{"formula": "VMnIrNi", "sg": "Pmmm", "case": "-1% uniaxial strain along [100]", "xc": "MACE-MPA-0 (machine-learned potential)", "energy relative to the unstrained cell [meV/atom]": 0.801, "uniaxial stress, positive in tension [GPa]": -1.942}
{"formula": "silver aluminum sulfide (AgAlS₂)", "sg": "P4̄m2", "case": "at 1 GPa", "lab value": "AgAlS2 (P3m1) at ambient pressure: volume 18.14 Å³/atom (diffraction)", "xc": "BEEF-vdW", "volume [Å³/atom]": 21.6}
{"formula": "MoNi₅", "sg": "P6̄2m", "xc": "DFT-HSE06", "calculated band gap [eV]": 0.00}
{"formula": "CsBiS₂", "sg": "R3̄m", "xc": "vdW-DF-C09", "remark": "without LO-TO splitting", "highest zone-center phonon [cm-1]": 251}
{"formula": "CsNaMoCl6", "sg": "P312", "case": "-1.2% biaxial strain in the (0001) plane", "xc": "MACE-MPA-0 (machine-learned potential)", "remark": "without LO-TO splitting", "highest zone-center phonon [cm-1]": 306}
{"formula": "ordered Mg₀.₅Cd₀.₂₅Zn₀.₂₅Te", "sg": "Amm2", "xc": "DFT-PBEsol", "formation energy [eV/atom]": -0.59}
{"formula": "BaMg2PAs", "sg": "P3m1", "xc": "evGW0@r2SCAN", "calculated smallest direct gap [eV]": 2.694}
{"formula": "YRuAl", "sg": "P6̄2m", "xc": "DFT-r2SCAN", "formation energy [eV/atom]": -0.58}
{"formula": "Pb₂SnCl₆", "sg": "R3̄m", "xc": "rVV10", "bulk modulus [GPa]": 21}
{"formula": "Sc₄TiVNi₆", "sg": "C2/m", "case": "on the lattice of Sc4TiVPd6", "xc": "PET-OMat-S (machine-learned potential)", "remark": "without LO-TO splitting", "highest zone-center phonon [cm-1]": 232}
{"formula": "InB3Sb2As2", "sg": "Amm2", "xc": "DFT-HSE06", "remark": "without LO-TO splitting", "highest zone-center phonon [cm-1]": 626}
{"formula": "Be₂PN₃", "sg": "Cmc2₁", "xc": "DFT-PBEsol", "static dielectric constant": 8.9}
{"formula": "L10 NiFe", "case": "+2.4% shear strain between [001] and [100]", "xc": "DFT (LDA)", "remark": "without LO-TO splitting", "highest zone-center phonon [cm-1]": 313}
{"formula": "NbNi₂", "sg": "Immm", "case": "+1.2% biaxial strain in the (001) plane", "xc": "MS1", "volume [Å³/atom]": 12.9}
{"formula": "orthorhombic lanthanum gallate", "lab value": "a = 3.875 Å (perovskite, on the paper's own axes), density 7.208 g/cm³ (perovskite, from unit-cell volume)", "xc": "DFT-r2SCAN", "lattice constant a [Å]": 5.501, "lattice constant b [Å]": 7.783, "lattice constant c [Å]": 5.522, "density [g/cm³]": 7.210, "mean distance to the nearest neighbour [Å]": 2.066, "shortest distance from Ga to its first shell of neighbours [Å]": 1.977}
{"formula": "Ga2AlBP4", "sg": "R3m", "case": "-2.25% biaxial strain in the (11-20) plane", "xc": "DFT-r2SCAN", "remark": "doubtful", "static dielectric constant": 10.6}
{"formula": "SrSnO3", "sg": "Cmcm", "case": "+1.6% uniaxial strain along [100]", "lab value": "unstrained SrSnO3 (Pnma): static permittivity 12 (ceramic)", "xc": "DFT-r2SCAN", "static dielectric constant": 12.2}
{"formula": "KSrMg₄", "sg": "F4̄3m", "xc": "MACE-MPA-0 (machine-learned potential)", "remark": "without LO-TO splitting", "highest zone-center phonon [cm-1]": 202}
{"formula": "MoSiB₄", "sg": "Immm", "xc": "DFT-PBEsol", "longitudinal speed of sound in a polycrystal [km/s]": 9.802, "transverse speed of sound in a polycrystal [km/s]": 6.154, "elastic Debye temperature [K]": 984.5}
{"formula": "iron chromium sulfide (FeCr₂S₄)", "sg": "C2/m", "case": "-0.8% biaxial strain in the (001) plane", "lab value": "unstrained FeCr2S4 (Fd-3m): volume 17.83 Å³/atom (diffraction)", "xc": "DFT-r2SCAN", "volume [Å³/atom]": 13.4}
{"formula": "Ba₂Lu₂O₅", "sg": "Ima2", "xc": "MACE-MPA-0 (machine-learned potential)", "shear modulus (Hill average) [GPa]": 44.01, "Young's modulus (Hill average) [GPa]": 114.2, "Poisson's ratio (Hill average)": 0.298, "longitudinal speed of sound in a polycrystal [km/s]": 4.617, "transverse speed of sound in a polycrystal [km/s]": 2.478, "elastic Debye temperature [K]": 313.5}
{"formula": "RuNiAgAl2", "sg": "I4mm", "case": "+1.5% biaxial strain in the (001) plane", "xc": "PET-OMat-S (machine-learned potential)", "energy relative to the unstrained cell [meV/atom]": 4.133, "mean in-plane stress, positive in tension [GPa]": 3.113}
{"formula": "HfTiO4", "sg": "P21/m", "lab value": "HfTiO4 (Pbcn): density 7.21 g/cm³", "xc": "DFT-PBEsol", "lattice constant a [Å]": 6.174, "lattice constant b [Å]": 3.850, "lattice constant c [Å]": 9.294, "density [g/cm³]": 4.367, "mean distance to the nearest neighbour [Å]": 1.880, "β of the conventional cell [°]": 91.43}
{"formula": "Y₂SeH₄", "sg": "R3̄m", "case": "on the lattice of Y2SH4", "xc": "DFT-HSE06", "calculated band gap [eV]": 1.97}